A 2D sheet of 2H-tungsten ditelluride in P6_3/mmc, #194 (layer count 3) was studied in rev-vdW-DF2, where its ionization potential (IP) equals 4.81 eV.
The (110) surface of zinc-blende Si0.5Ge0.5 (film thickness: 3.9 Å, termination: H) was studied in HSEsol, where its computed energy gap equals 2.85 eV. In the lab, Si0.5Ge0.5 (alloy, amorphous) shows an optical gap of 1.43 eV (film, hydrogenated a-Si,Ge:H, about 50 at.% Ge, magnetron sputtered, Tauc plot).
Within GFN1-xTB (tight binding), Cu4Br3Cl in P-43m is found to have an isotropic aggregate VP of 3.834 km/s, a polycrystalline transverse sound velocity of 1.585 km/s and a θD^el of 186.4 K.
A zinc substitutional on gallium in rhombohedral ordered In1.5Ga0.5O3 in R3, #146 (1/4 substitution) was studied in DFT-PBE, where its lattice constant a equals 5.466 Å, its unit-cell edge length c equals 14.48 Å, its mean dopant–neighbour distance over the 6 closest atoms equals 2.132 Å and its relative change in volume per atom equals 0.662 %.
Within DFT-r2SCAN, a neutral H interstitial in rock-salt ZrN in Fm-3m (54-atom cell, Zr-rich) (remark: doubtful) is found to have a defect formation enthalpy ΔHf of 1.51 eV.
Within WC, tetragonal As2Ni4Zr in P4_2/mnm, #136 is found to have a N(E) within ~0.4 eV of EF of 0.725 states/eV per atom.
Within DFT (LDA), the (010) surface of orthorhombic ordered Ta0.5Nb0.5B in Amm2, #38 (film thickness 6.5 Å) is found to have a N(E) within ~0.2 eV of EF of 0.669 states/eV per atom.
Within PBE+D3, the (11-20) surface of rhombohedral CdHgSSe in R3m, #160 (film thickness 6.5 Å) is found to have an ionization potential (IP) of 5.39 eV.
rhombohedral AlGaO3 in R3, #146 was studied in mBJ, where its computed largest energy gap near the Fermi level equals 5.591 eV and its computed gap between the highest occupied and lowest unoccupied levels equals 5.591 eV. Measurements on AlGaO3 (alloy, R-3c) find a band gap of 6.45 eV (film, XPS energy-loss onset).
orthorhombic Mg2S3Sn in Immm, #71 was studied in optB86b-vdW, where its electron effective mass m* equals 0.39 m_e.
rhombohedral Al2CS in R-3m, #166 was studied in DFT-PBE (remark: doubtful), where its N(E) within ~0.2 eV of EF equals 0.037 states/eV per atom.
Within PBE+D3(BJ), a sheet of SnO2 in P-3m1 (2 layers) is found to have a cleavage energy of 0.34 J/m2.
Within DFT-PBE, the (010) surface of monoclinic ordered Ga0.4Al0.6 in C2/m, #12 (film thickness 10.3 Å) is found to have a WF of 4.07 eV.
Ti2NCl in P-6m2 was studied in PET-OMAD-S (machine-learned potential), where its bulk modulus B equals 141 GPa.
A zinc substitutional on gallium (next to 3 As and 1 P) in orthorhombic As5Ga4In2P in Pmm2, #25 (1/8 substitution) was studied in DFT-PBEsol, where its substitution energy equals 0.68 eV.
Within MS2, an arsenic substitutional on silicon (site 5 of 7) in monoclinic ordered Ge0.3Si0.7 in Cm, #8 (1/21 substitution) is found to have a computed largest energy gap near the Fermi level of 0.711 eV and a computed gap between the highest occupied and lowest unoccupied levels of 0.000 eV. Experimentally, Ge0.3Si0.7 (alloy, amorphous) has an optical gap of 1.5 eV (film, hydrogenated (a-Si1-xGex:H)).
Within DFT-PBE, tetragonal AgCCd2Cl in P4mm, #99 is found to have a computed largest energy gap near the Fermi level of 0.973 eV and a computed gap between the highest occupied and lowest unoccupied levels of 0.973 eV.
The (100) surface of monoclinic NaCuO2 (sodium cuprate(III)) in C2/m, #12 (film thickness 8.6 Å) was studied in PBEsol+U (remark: doubtful: it includes the strain energy of another functional's geometry), where its surface formation energy equals 0.28 J/m2.
The (110) surface of MgV2O6 in C2/m (6.5 Å film) was studied in DFT-PBEsol, where its surface formation energy equals 0.48 J/m2.
Within SevenNet-0 (machine-learned potential), monoclinic PbSO3 (lead sulfite) in P2_1/m, #11 is found to have a cell volume per atom of 15.5 Å³/atom. Experiment gives it a volume of 14.77 Å³/atom (diffraction).
Within DFT-PBE, tetragonal CaGaN in P4/nmm, #129 (remark: doubtful) is found to have a N(E) within ~0.4 eV of EF of 0.142 states/eV per atom.
The (10-10) surface of Mg3Cd3S3Te2Se in P31m (19.5 Å film) was studied in RPBE, where its conduction band minimum below the vacuum level equals 3.94 eV.
orthorhombic FeNi2Pt in Pmmm, #47 was studied in DFT-PBE, where its total magnetic moment per atom equals 1.11 μB per atom.
Within DFT-PBE, the (11-20) surface of wurtzite cadmium sulfide (film thickness 8.4 Å) is found to have a surface formation energy of 0.32 J/m2.
Within PBE+D3(BJ), a 2D sheet of monoclinic HfSe8Sn3 in P2/m, #10 (1L) is found to have a conduction band minimum below the vacuum level of 5.74 eV.
GeC2N4 in Pn-3m was studied in HSE06@PBE, where its computed energy gap equals 5.66 eV.
The (100) surface of tetragonal tungsten trioxide in P4/ncc, #130 (film thickness 10.5 Å) was studied in DFT-PBE, where its ionization potential (IP) equals 8.67 eV.
A 2D sheet of rhombohedral GeSSb2Te3 in R3m, #160 (1L) was studied in r²SCAN+rVV10 (remark: doubtful), where its conduction band minimum below the vacuum level equals 3.99 eV.
Within DFT-PBEsol, the (100) surface of NiZnGa4 in C2/m (13.3 Å film) is found to have a computed energy gap of 0.00 eV.
Within PET-OMat-S (machine-learned potential), a germanium substitutional on bismuth in monoclinic BiNa3O4 in P2/c, #13 (1/4 substitution) is found to have a substitution energy of -0.64 eV.
cubic Ga4Ge3Li4Si in P-43m, #215 was studied in DFT-PBEsol, where its isotropic aggregate VP equals 5.019 km/s, its polycrystalline transverse sound velocity equals 3.013 km/s and its θD^el equals 382.4 K.
The (11-20) surface of rhombohedral As3Ga2In3P2 in R3m, #160 (film thickness 6.2 Å) was studied in DFT-PBEsol, where its conduction band minimum below the vacuum level equals 4.72 eV.